{"formula": "Ta3Nb2Rh", "sg": "P4/mmm", "case": "+1.5% biaxial strain in the (001) plane, other dimensions held", "xc": "DFT-PBEsol", "density of states within about 0.2 eV of the Fermi level [states/eV per atom]": 0.841, "energy relative to the unstrained cell [meV/atom]": 10.44, "mean in-plane stress, positive in tension [GPa]": 6.851}
{"formula": "C₇H₆N₂", "sg": "P2₁", "case": "0.5 GPa", "xc": "rVV10", "volume [Å³/atom]": 9, "experiment": "C7H6N2 (P21) at ambient pressure: volume 9.55 Å³/atom (110 K, diffraction)"}
{"formula": "Al7PAs6", "sg": "R3m", "xc": "DFT-r2SCAN", "volume [Å³/atom]": 23}
{"formula": "Cd₂AgCe", "sg": "P4₂/mmc", "xc": "SevenNet-0 (machine-learned potential)", "energy of formation [eV/atom]": -0.1}
{"formula": "TiNBr", "sg": "R-3m", "case": "on the lattice of ZrNBr", "xc": "MACE-MPA-0+D3(BJ) (machine-learned potential)", "bulk modulus [GPa]": 19}
{"formula": "AgNa₂F₃", "sg": "P3̄m1", "xc": "TASK", "mean electron mass [m_e]": 0.98}
{"formula": "CdPb₂SeO₆", "sg": "Fm3̄m", "xc": "DFT-r2SCAN", "energy of formation [eV/atom]": -1.0}
{"formula": "La4SbS7", "sg": "P-4m2", "xc": "SevenNet-0 (machine-learned potential)", "energy of formation [eV/atom]": -1.7}
{"formula": "C₁₀H₁₂N₂", "sg": "P2₁/c", "case": "2 GPa", "xc": "GW (G0W0 from r2SCAN)", "calculated smallest direct gap [eV]": 6.147}
{"formula": "CuNiLa₂", "sg": "P2₁/m", "xc": "LAK", "density of states within about 0.2 eV of the Fermi level [states/eV per atom]": 0.872}
{"formula": "HfCdF₆", "sg": "R3̄", "xc": "HSE06+BSE", "binding energy of the lowest direct exciton [eV]": 2.322, "energy of the lowest bright exciton [eV]": 6.759, "refractive index at 589 nm with excitons": 1.507}
{"formula": "In₄CoLa", "sg": "Cmcm", "xc": "SevenNet-l3i5 (machine-learned potential)", "bulk modulus [GPa]": 63}
{"formula": "Co₈Fe", "sg": "I4/mmm", "xc": "SOGGA", "energy of formation [eV/atom]": 0.0}
{"formula": "Zn₁₂Fe", "sg": "Im3̄", "xc": "DFT-r2SCAN", "volume [Å³/atom]": 15}
{"formula": "Ga₃B₂SbN₃As₃", "sg": "P31m", "case": "3 GPa", "xc": "DFT-PBEsol", "density of states within about 0.4 eV of the Fermi level [states/eV per atom]": 0.200}
{"formula": "C₁₆H₈N₂", "sg": "P1̄", "case": "1.5 GPa", "xc": "r2SCANh", "calculated band gap [eV]": 2.0}
{"formula": "SnO₂", "sg": "Ama2", "xc": "TASK", "calculated band gap [eV]": 3.9, "experiment": "SnO2 (phase not stated): band gap 3.5 eV (approximate value, undoped n-type)"}
{"formula": "C₅H₁₂Cl₂N₄OZn", "sg": "P1̄", "case": "3 GPa", "xc": "r2SCAN+D3(BJ)", "calculated smallest direct gap [eV]": 4.685}
{"formula": "PtCoSi", "sg": "P4/nmm", "case": "-1.5% [001] uniaxial strain", "xc": "DFT-r2SCAN", "lattice constant a [Å]": 3.597, "lattice constant c [Å]": 5.817, "density [g/cm³]": 12.45, "mean distance to the nearest neighbour [Å]": 2.285, "shortest distance from Si to its first shell of neighbours [Å]": 2.253, "longest distance from Si to its first shell of neighbours [Å]": 2.653}
{"formula": "Ba2MnP2O8", "sg": "C2/m", "case": "+1.6% biaxial strain in the (001) plane", "xc": "GAM", "net moment [μB/atom]": 0.4}
{"formula": "ScOBr", "sg": "C2/m", "case": "keeping the ScOI lattice", "xc": "HSE06+D3(BJ)", "remark": "doubtful", "mean electron mass [m_e]": 1.69}
{"formula": "Pd2AuIn4", "sg": "C2/m", "xc": "DFT-PBEsol", "lowest optical phonon at the zone centre (negative if imaginary) [cm⁻¹]": 65.45}
{"formula": "HgCdCu₄Br₈", "sg": "Amm2", "xc": "GFN1-xTB (tight binding)", "mean electron mass [m_e]": 0.55}
{"formula": "SrLi₄As₂", "sg": "R3̄m", "xc": "DD-r2SCANH", "calculated smallest direct gap [eV]": 2.470}
{"formula": "In2S3", "sg": "R-3c", "case": "+1.5% uniaxial strain along [0001], other dimensions held", "xc": "GLLB-SC", "mean electron mass [m_e]": 0.11}
{"formula": "Ti2Co3NiSiGe3", "sg": "P1", "xc": "DFT-r2SCAN", "calculated band gap [eV]": 0.0}
{"formula": "CdK₂Ge", "sg": "Cmcm", "xc": "DFT-r2SCAN", "energy of formation [eV/atom]": -0.2}
{"formula": "GaLa₃", "sg": "P4/mmm", "xc": "DFT (LDA)", "lowest optical phonon at the zone centre (negative if imaginary) [cm⁻¹]": 38.95}
{"formula": "NiFeP", "sg": "P6̄2m", "xc": "BEEF-vdW", "net moment [μB/atom]": 0.4}
{"formula": "PbK₂Cl₄", "sg": "C2/m", "case": "+0.8% (001) biaxial strain", "xc": "DFT-r2SCAN", "calculated band gap [eV]": 3.8}
{"formula": "1T-NbSe₂", "xc": "DFT (LDA)", "density of states within about 0.2 eV of the Fermi level [states/eV per atom]": 0.525, "mean Fermi velocity [10⁵ m/s]": 5.347, "energy relative to the trigonal prismatic (2H) structure [meV/atom]": 18.44}
{"formula": "InSbSe2", "sg": "C2/m", "xc": "DFT-r2SCAN", "calculated band gap [eV]": 0.4}